compound	symmetry	system	functional	remark	mean atomic volume [Å3/atom]	measured
monoclinic Ta$_{8}$NbV$_{5}$ intermetallic	No. 6	-1% [100] uniaxial strain	PBEsol	-	16.0	-
SrCo2NiF8	P2/m	-	PBEsol	not the ground state	12.9	-
monoclinic MgYPd$_{4}$SnPb	No. 12	under 20 GPa	PBEsol	-	16.0	-
rhombohedral lithium scandium bismuth oxide LiSc$_{2}$BiO$_{6}$	No. 146	ordered, space group R3, 12% unlike pairs	r²SCAN	-	12.3	-
tetragonal barium copper oxide BaCu$_{2}$O$_{2}$	No. 141	-3% isotropic strain within the (110) plane	PBEsol	-	15.9	unstrained BaCu2O2 (I41/amd): volume = 16.48 Å³/atom (diffraction)
tetragonal Au$_{2}$AlBSe$_{4}$	No. 82	-	r2SCAN0	-	21.2	-
hexagonal ordered Ba$_{0.5}$Sr$_{0.5}$O	No. 187	+1% [11$\bar{2}$0] uniaxial strain	PET-MAD-S 1.6 (machine-learned potential)	-	18.8	-
cubic TiCo$_{7}$ intermetallic	No. 225	-	PBEsol	-	10.7	-
tetragonal Co$_{8}$Pt intermetallic	No. 139	+0.5% [110] uniaxial strain	MACE-MPA-0 (machine-learned potential)	-	11.6	-
cubic samarium copper oxide SmCuO$_{3}$	No. 221	-	PET-OMat-S (machine-learned potential)	-	11.1	-
SrHg2Ga2	P4/nmm	+2% biaxial strain in the (110) plane	PBEsol	-	23.8	-
rhombohedral Pt	No. 166	-	optB86b-vdW	-	15.4	Pt (Fm-3m): volume = 15.08 Å³/atom (diffraction)
monoclinic strontium lanthanum tungsten oxide Sr$_{2}$LaWO$_{6}$	No. 12	-	r²SCAN	-	15.0	-
rhombohedral calcium ruthenium lead oxide CaRuPb$_{2}$O$_{6}$	No. 148	+1.5% [1$\bar{1}$00] uniaxial strain	r²SCAN	-	13.8	-
hexagonal rubidium ytterbium selenide RbYbSe$_{2}$	No. 194	-	r²SCAN	-	29.5	-
ε-Cu$_{3}$Sn	No. 59	-	r²SCAN	-	14.1	volume = 14.05 Å³/atom (diffraction)
rhombohedral magnesium lanthanum titanium oxide MgLa$_{2}$TiO$_{6}$	No. 148	-	HSE06	-	12.1	MgLa2TiO6 (P21/c): volume = 12.10 Å³/atom (diffraction)
trigonal copper iron aluminum oxide Cu$_{2}$FeAlO$_{4}$	No. 164	+3% isotropic strain within the (10$\bar{1}$0) plane	PBEsol	-	10.1	-
AsTe	Fm-3m	+0.5% uniaxial strain along [001]	HSE06	-	25.2	-
Co4PdCu	P-6	-0.8% uniaxial strain along [11-20]	PBEsol	-	11.3	-
cubic MgNbCu$_{2}$ intermetallic	No. 225	-	PET-OMat-S (machine-learned potential)	-	15.1	-
rhombohedral zirconium oxide Zr$_{3}$O	No. 167	+0.75% [11$\bar{2}$0] uniaxial strain	r²SCAN	-	18.0	unstrained Zr3O (R-3c): volume = 17.83 Å³/atom (diffraction)
triclinic Sn$_{4}$SiCGe$_{4}$	No. 1	under 2 GPa	PET-OMat-S+D3(BJ) (machine-learned potential)	-	23.2	-
tetragonal Fe$_{3}$Pt$_{2}$Pd$_{3}$ intermetallic	No. 115	+3% isotropic strain within the (001) plane	PBEsol	-	14.0	-